First-principles data

* K5La4Si4O16F (I-4): hybrid DFT (HSE06) calculated bandgap 6.92 eV
* ScAl3O6 (P1, no. 1): DFT (PBEsol) heat of formation -3.06 eV per atom
* potassium iodide (KI) (P6_3/mmc, no. 194): r2SCAN, of the electrons alone, at long wavelengths real part of the refractive index 1.516, birefringence 0.051; vs experimental value: KI (Fm-3m): refractive index 1.6706 (at 589.3 nm, immersion)
* NaLiCu2O4 (P-1, no. 2): DFT (r2SCAN) atomic volume 10.4 Å³/atom
* LiTiO(BO3) (P3c1): DFT (r2SCAN) D_calc 2.68 g cm⁻³, cohesive energy of the solid 6.15 eV per atom
* TlBiZr2Cl4 (P-6m2, no. 187): r2SCAN+rVV10 atomic volume 25.1 Å³/atom
* LaCuSi (P6_3/mmc, no. 194): DFT (r2SCAN) heat of formation -0.67 eV per atom
* mercury dibromide (HgBr2) (R-3m, no. 166): r2SCAN+D4 heat of formation -0.53 eV per atom; vs experimental value: HgBr2 (Cmc21): formation enthalpy -40.8 kcal/mol, or -0.59 eV/atom (single crystal, 298 K)
* KSrCu2P2 (P-3m1): DFT (r2SCAN) heat of formation -0.68 eV per atom
* Li2HfWO6 (R3): DFT (r2SCAN) ε(0) 35.5
* HeAs2Se3 (Pmn21): r2SCAN+rVV10 D_calc 4.23 g cm⁻³, E_hull (compound itself excluded from the hull) 35 meV per atom, cohesive energy of the solid 2.45 eV per atom
* Hg2PCl2 (C2/m, no. 12): r2SCAN+rVV10 atomic volume 23.6 Å³/atom